DFT results

At the MS0 level, intermetallic TaNbMn [Ima2] shows a volume per atom of 15.6 Å^3/atom.

According to PET-OMat-S (machine-learned potential), GaAlSb2 (gallium aluminum antimonide) [R3m] has a volume per atom of 30.1 Å^3/atom.

According to r2SCAN meta-GGA, In2Al3GaAs4P2 [Cm] (at 1 GPa) has a volume per atom of 23.5 Å^3/atom.

According to PET-OMAD-S (machine-learned potential), Pt4Pd5Au3 [Cm] has a volume per atom of 15.2 Å^3/atom.

According to MACE-MPA-0 (machine-learned potential), RuO2 [P42/mnm] (+3% biaxial strain in the (110) plane) has a volume per atom of 11.4 Å^3/atom. Measurements on unstrained RuO2 (P42/mnm) find a volume of 10.46 Å³/atom (diffraction).

According to HSEsol, CsCl-type CoSi [Pm-3m] has a volume per atom of 10.3 Å^3/atom.

At the PET-MAD-S 1.6 (machine-learned potential) level, Sc6As3TeSe2 [C2/m] shows a volume per atom of 21.3 Å^3/atom.

At the GGA-PBEsol level, Ga5Al2P3Sb4 [R3m] ((0001)-plane biaxial strain: -3%) shows a volume per atom of 23.8 Å^3/atom.

At the PET-MAD-S 1.6 (machine-learned potential) level, FrAu3S2 (francium gold sulfide) [C2/m] (remark: doubtful: it relaxed to a cell whose proportions differ from the given one's by over 8%) shows a volume per atom of 31.0 Å^3/atom.

At the MACE-MPA-0 (machine-learned potential) level, Na2MgSiS4 [I-42m] shows a volume per atom of 20.7 Å^3/atom.

According to r²SCAN+rVV10, KNa2Cu3P2 (potassium sodium copper phosphide) [R-3m] has a volume per atom of 19.1 Å^3/atom.

According to PET-MAD-S 1.6 (machine-learned potential), V4WRu [Cmmm] (-2% biaxial strain in the (001) plane) has a volume per atom of 13.5 Å^3/atom.

At the GGA-PBEsol level, intermetallic VMoPt4 [Pmmm] shows a volume per atom of 14.5 Å^3/atom.

At the PET-OMat-S (machine-learned potential) level, intermetallic Ir2CoNi [I-4m2] shows a volume per atom of 12.6 Å^3/atom.

At the Stillinger-Weber (force field) level, HgZn2CdSSe3 [Cm] shows a volume per atom of 24.5 Å^3/atom.

At the r²SCAN0 level, Sr2CdS3 (strontium cadmium sulfide) [Immm] shows a volume per atom of 24.9 Å^3/atom.